Calculated properties

- Al3Zr3Lu2 [Amm2]: DFT (PBE) formation energy -0.1 eV per atom
- Cr3ReSi4 [R3]: MACE-MPA-0 (machine-learned potential) lowest optical phonon at the zone centre (negative if imaginary) 135.6 cm⁻¹
- Pb2Cs2Cl3IBr2 [Pmm2], +1% (001) biaxial strain: DFT (PBEsol) longest distance from Pb to its first shell of neighbours 3.099 Å, strain normal to the (001) plane -0.384 %
- Cu3Ba2LuO6 [P4/mmm], +2% (110) biaxial strain: r²SCAN+D4 volume 15 Å³ per atom [experiment: unstrained Cu3Ba2LuO6 (P4/mmm): volume = 14.55 Å³/atom (diffraction)]
- V2CO [P-6m2]: r2SCAN meta-GGA (remark: doubtful: it includes the strain energy of another functional's geometry) formation energy -1.4 eV per atom
- C [R-3m], +1.6% (0001) biaxial strain: rev-vdW-DF2 strain normal to the (0001) plane 0.368 %
- AlGa2As3 [P3m1]: r²SCAN+D3(BJ) hole mass (harmonic mean over directions) 0.177 m_e
- BiO2 [P42/mnm], Imma input geometry: r²SCAN+rVV10 formation energy -1.1 eV per atom